First-principles data

When Ge9C (space group R3m, no. 160) (uniaxial strain ∥ [0001]: -0.8%) is calculated with r²SCAN, the strain averaged over the two transverse directions is 0.126 %.
We ran GGA-PBEsol on AgO2 (space group Immm) and found that its D(E) averaged from about 0.2 eV below to about 0.2 eV above EF is 0.969 states/eV per atom, its Drude ħω_p (rms average over x, y and z) is 3.176 eV and its orientation-averaged ρλ product is 11.41 10⁻¹⁶ Ω m².
When C2H6Zn (space group P2_1/c, no. 14) (at a pressure of 1 GPa) is calculated with HSE06+D3, the a is 3.824 Å, the unit-cell parameter b is 6.715 Å, the lattice constant c is 7.250 Å, the crystal density is 1.950 g/cm^3, the mean nearest-neighbor separation is 1.186 Å and the d_min(Zn–first shell) is 1.934 Å. In experiments on C2H6Zn (P21/c), a = 7.457 Å (single crystal, 150 K, single-crystal X-ray diffraction, on the paper's own axes).
When WNbAl10 (space group P312) is calculated with GGA-PBEsol, the formation energy per atom is -0.19 eV/atom.
We ran DFT-LDA on InGa3P3Sb (space group P3m1, no. 156) ((11-20) plane strained biaxially by -1.6%) and found that its volume per atom is 22.5 Å³ per atom.
When NaAlSe2S (space group Cm, no. 8) is calculated with HSEsol, the volume per atom is 23.3 Å³ per atom.
When CaSrSi (space group F-43m, no. 216) is calculated with PET-MAD-S 1.6+D3(BJ) (machine-learned potential), the speed of sound (longitudinal, polycrystalline) is 5.126 km s⁻¹, the polycrystalline transverse sound velocity is 3.018 km s⁻¹ and the Debye temperature from elastic constants is 310.1 K.
When Pt2Si (space group I4/mmm) (-2.4% biaxial strain in the (100) plane) is calculated with r²SCAN, the lattice constant c is 5.821 Å, the crystal density is 15.27 g/cm^3, the mean nearest-neighbor separation is 2.423 Å, the d_min(Si–first shell) is 2.423 Å, the d_max from Si to its first coordination shell is 2.488 Å and the (100) out-of-plane strain is 3.007 %. Experimentally, unstrained Pt2Si (tetragonal, I4/mmm) has a = 3.933, c = 5.91 Å. Experimentally, unstrained Pt2Si (α, ZrH2 type, I4/mmm) has a density of 15.196 g/cm³ (at 34 at.% Si, X-ray density).